DFT results

| Crystal | Symmetry | System | measured | Theory | Remark | Result |
|---|---|---|---|---|---|---|
| TiNbZn | Imm2 | - | - | DFT-HSE06 | - | electronic density of states near the Fermi level (within about 0.2 eV) 0.424 states/eV per atom; mean magnitude of the group velocity on the Fermi surface 4.357 10⁵ m/s |
| RhZnSn | F4̄3m | - | - | DFT-PBEsol | - | min. optical phonon freq. at Γ (imag. as negative) 152.2 cm^-1; EPC constant λ 0.543; mean free path of electrons at 300 K 7.482 nm |
| LaRhNi | Imma | - | - | DFT-r2SCAN | - | E_form -0.5 eV/atom |
| BaO₂ (barium dioxide) | Immm | - | BaO2 (I4/mmm): volume 16.33 Å³/atom (diffraction) | DFT (LDA) | - | cell volume per atom 17 Å3/atom |
| InGaSSe | R3m | (0001) biaxial strain, ε∥ = -3%, ε⊥ = 0 | - | r2SCAN+D3(BJ) | - | nearest-neighbor distance averaged over all atoms 2.463 Å; shortest Se–neighbor distance in the first coordination shell 2.572 Å; maximum distance from Se to its first-shell neighbors 2.572 Å |
| In₇As₂P₅ | R3m | - | - | DFT (LDA) | doubtful: it includes the strain energy of another functional's geometry | E_form -0.2 eV/atom |
| TaNi₂Si₂ | I4/mmm | at 10 GPa | - | SevenNet-0 (machine-learned potential) | without LO-TO splitting | highest-frequency Γ mode without LO–TO splitting 524 cm^-1 |
| Ba2ScRuO6 | Fm-3m | - | - | DFT-PBEsol | not the ground state | total magnetic moment per atom 0.3 μB/atom |
| RhPd₅ | P4/mmm | (100) biaxial strain, ε = -3% | - | rev-vdW-DF2 | - | electronic density of states near the Fermi level (within about 0.2 eV) 1.893 states/eV per atom; energy relative to the unstrained structure 22.71 meV per atom; mean biaxial stress (tension positive) -7.941 GPa |
| Ti₃Cu₄ | I4/mmm | (001) biaxial strain, ε = +1% | unstrained Ti3Cu4 (I4/mmm): volume 13.86 Å³/atom (diffraction) | DFT-HSE06 | - | cell volume per atom 14 Å3/atom |
| Cu₂ZnGeTeS₃ | Cm | - | - | SevenNet-0 (machine-learned potential) | - | E_form -0.4 eV/atom |
| PbCd₅Te₅S | R3 | - | - | DFT-PBEsol | - | single-crystal elastic constant C44 10.42 GPa; largest normal-mode wavenumber at the simulation cell's Brillouin-zone center 261.2 cm^-1; ΔE_mix vs. R3 PbCd₅S₆ and R3 PbCd₅Te₆ 17.34 meV per atom; isotropic Poisson ratio (VRH) 0.385; aggregate compressional wave velocity VP 2.897 km/s; polycrystalline transverse sound velocity 1.252 km/s |
| LiHfIrGe | F4̄3m | - | - | HLE17 | doubtful | directional harmonic mean hole mass ⟨1/mh*⟩⁻¹ 0.751 m_e |
| HgPbSe2 | P-4m2 | - | - | DFT-r2SCAN | - | cell volume per atom 35 Å3/atom |
| PbFeO3 | Pm-3m | - | - | DFT-PBEsol | - | min. optical phonon freq. at Γ (imag. as negative) 68.43 cm^-1 |
| Na₂Hf₃ZrN₆ | Cm | - | - | optB88-vdW | doubtful: it includes the strain energy of another functional's geometry | ΔE_mix vs. P3̄m1 NaHf₂N₃ and P3̄m1 NaZr₂N₃ 1.034 meV per atom |